DFT results

crystal  symmetry  functional  remark  ΔEf [eV atom⁻¹]  measured
wurtzite magnesium telluride  -  BEEF-vdW  -  -0.90  formation enthalpy = -208 kJ/mol (powder, tabulated experimental enthalpy)
lawrencite (iron(II) chloride)  -  revTPSS  it relaxed far from the starting structure  -0.72  formation enthalpy = -341.8 kJ/mol (298 K, review of thermochemical data)
Al5Co2  #194  r²SCANh  -  -0.36  formation enthalpy = -70 kcal/mol, or -0.434 eV/atom (298 K)
kagome Fe3Sn2  -  r²SCAN0  -  0.02  -